Computed values

DFT (PBE) run on tetragonal RuCoPdSi₆ [I4mm, No. 107], under biaxial strain of +1.2% in the (110) plane finished: length of lattice vector a = 3.828 angstrom, c = 18.19 angstrom, ρ_calc = 5.423 g/cm³, average nearest-neighbor distance = 2.388 angstrom, distance from ruthenium to the closest atom in its first coordination shell = 2.445 angstrom, d_max from Ru to its first coordination shell = 2.480 angstrom
DFT (r2SCAN) run on tetragonal Sr₂TaSnO₆ [P4/mmm, No. 123], at 5 GPa finished: length of lattice vector a = 5.705 angstrom, c = 4.022 angstrom, ρ_calc = 7.241 g/cm³, average nearest-neighbor distance = 2.178 angstrom, ⟨dNN⟩ (Ta site, 6-fold coordination) = 2.010 angstrom
DFT (r2SCAN) run on orthorhombic Ru₂Si [Pnma, No. 62] finished: length of lattice vector a = 5.264 angstrom, b = 4.007 angstrom, c = 7.388 angstrom, ρ_calc = 9.814 g/cm³, average nearest-neighbor distance = 2.443 angstrom, distance from ruthenium to the closest atom in its first coordination shell = 2.440 angstrom [expt.: density 9.749 g/cm³ (X-ray)]
DFT (PBE) run on orthorhombic Ag₅InSn₂ [Pmm2, No. 25] finished: length of lattice vector a = 4.868 angstrom, b = 6.369 angstrom, c = 5.309 angstrom, ρ_calc = 8.994 g/cm³, average nearest-neighbor distance = 2.989 angstrom, distance from indium to the closest atom in its first coordination shell = 2.996 angstrom
DFT (r2SCAN) run on monoclinic AuCu₅Sn₄Bi₂ [Cm, No. 8], under biaxial strain of -1.5% in the (001) plane finished: length of lattice vector a = 22.02 angstrom, b = 4.184 angstrom, c = 5.204 angstrom, ρ_calc = 9.751 g/cm³, average nearest-neighbor distance = 2.647 angstrom, distance from gold to the closest atom in its first coordination shell = 2.595 angstrom
DFT (PBE) run on ZnP2O6 [C2/c] finished: length of lattice vector a = 9.972 angstrom, b = 9.124 angstrom, c = 5.023 angstrom, ρ_calc = 3.438 g/cm³, average nearest-neighbor distance = 1.584 angstrom, β angle of the conventional unit cell = 109.3 deg [expt.: a = 9.734, b = 8.889, c = 4.963 Å (diffraction structure determination, on the paper's own axes); ZnP2O6 (amorphous): density 2.88 g/cm³ (melt-quenched glass)]
DFT (LDA) run on tetragonal In₂GaAs₃ [I-4m2, No. 119] finished: length of lattice vector a = 4.160 angstrom, c = 17.77 angstrom, ρ_calc = 5.661 g/cm³, average nearest-neighbor distance = 2.532 angstrom
DFT (PBEsol) run on trigonal ordered Cd₀.₂₅Zn₀.₇₅Te [P3m1, No. 156], under biaxial strain of -2.4% in the (0001) plane finished: length of lattice vector a = 4.244 angstrom, c = 14.60 angstrom, ρ_calc = 5.970 g/cm³, average nearest-neighbor distance = 2.630 angstrom, distance from zinc to the closest atom in its first coordination shell = 2.613 angstrom, d_max from Zn to its first coordination shell = 2.625 angstrom